Calculated properties

| compound | symmetry | case | experimental value | theory | remark | result |
|---|---|---|---|---|---|---|
| B2NP | #156 | +1% strain applied along the [1-100] axis | - | r2SCAN meta-GGA | - | minimum optical phonon frequency ω_min at the Γ point (imaginary modes negative) 285.6 1/cm |
| rhenium ditelluride | #164 | - | - | rev-vdW-DF2 | - | density of states within about 0.2 eV of the Fermi energy 0.676 states/eV per atom; mean Fermi speed 3.324 10⁵ m/s; spin polarization P close to the Fermi level 60.43 %; maximum site-projected spin moment 1.007 μ_B; ΔE relative to R3m 106.4 meV per atom |
| ordered Sc0.8Ga0.2N | #139 | - | - | r2SCAN meta-GGA | - | harmonic average of the effective mass of holes over crystal directions 0.365 m_0 |
| rocksalt sodium fluoride | - | biaxially strained by +0.75% in the (111) plane | unstrained NaF (Fm-3m): volume 12.49 Å³/atom (341 K, diffraction) | DFT-LDA | - | atomic volume 11 Å³/atom |
| ordered Hf0.5Zr0.5S2 | - | 2D slab | - | LAK | - | VBM depth below vacuum 6.8 eV |
| SnGeSb4Te8 | - | sheet, -1% uniaxial strain along a shortest lattice vector | - | rev-vdW-DF2 | - | electron effective mass m* 0.11 m_0 |
| CoFe | #65 | - | Fe0.5Co0.5 (Pm-3m): saturation moment per atom 2.42 μB (magnetization) | AM05 | - | net magnetic moment μ 2.2 μ_B/atom |
| TiWO5 | #107 | 9 GPa | - | DFT (PBE) | - | calculated E_gap 0.9 eV |
| Re3Si | #223 | - | - | r2SCAN meta-GGA | - | density of states within about 0.2 eV of the Fermi energy 0.852 states/eV per atom |
| baddeleyite-type titanium dioxide | - | - | volume 8.68 Å³/atom (diffraction) | DFT (PBEsol) | - | atomic volume 10 Å³/atom |
| RhAl3 | #221 | - | - | WC | - | minimum optical phonon frequency ω_min at the Γ point (imaginary modes negative) 136.6 1/cm |
| InGaO3 | #161 | -0.8% strain applied along the [11-20] axis | - | SevenNet-l3i5 (machine-learned potential) | without LO-TO splitting | highest optical phonon frequency at Γ 607 1/cm |
| tantalum nitride | #194 | - | - | PET-MAD-S 1.6 (machine-learned potential) | - | relative energy vs. the wurtzite polymorph -151.2 meV per atom |
| ordered Sn0.25Ge0.375Si0.375 | #156 | - | - | PET-OMAD-S (machine-learned potential) | - | atomic volume 24 Å³/atom |
| Ag2PdSiO4 | I-4m2 | - | - | DFT (PBEsol) | - | density ρ 7.367 g/cm3; mean nearest-neighbour distance 1.963 Å; a-axis length 4.477 Å; cell parameter along the c axis 9.316 Å; mean distance d_avg of the 2 nearest atoms from the Si site 1.619 Å |
| CrFeI4 | #8 | - | - | LAK | - | density of states within about 0.2 eV of the Fermi energy 0.604 states/eV per atom; spin polarization P close to the Fermi level -49.52 %; maximum site-projected spin moment 3.788 μ_B |
| ReWS2Se2 | #187 | +2% strain applied along the [1-100] axis | - | PBE+D3(BJ) | - | D(E_F) 0.483 states/eV per atom; energy difference ΔE with respect to the unstrained lattice 3.643 meV per atom; uniaxial stress σ (positive in tension) 3.313 GPa |
| CdO | Fm-3m | +0.8% uniaxial strain along [110] | - | DFT (PBE) | - | minimum optical phonon frequency ω_min at the Γ point (imaginary modes negative) 224.6 1/cm |
| 6H-GeC | P63mc | started as P63mc | - | PBE+D3(BJ) | - | formation energy 0.3 eV/atom |
| B6N5P | R3 | - | - | DFT (PBEsol) | - | atomic volume 7 Å³/atom |
| CoZnO2 | Cm | - | - | DFT (PBE) | doubtful: it includes the strain energy of another functional's geometry | formation energy -1.1 eV/atom |
| AlBN2 | #187 | 2 GPa | - | PBE+D3(BJ) | without LO-TO splitting | highest optical phonon frequency at Γ 1244 1/cm |
| GaBNAs | #187 | 0.5 GPa | - | r2SCAN+D3(BJ) | - | a-axis length 3.264 Å; cell parameter along the c axis 7.398 Å; density ρ 4.123 g/cm3; mean nearest-neighbour distance 1.884 Å; min. B–1NN distance 1.884 Å; longest B bond length in the first coordination shell 1.884 Å |
| vanadium nitride | #194 | - | VN (Fm-3m): volume 8.77 Å³/atom (diffraction) | r2SCAN meta-GGA | - | atomic volume 9 Å³/atom |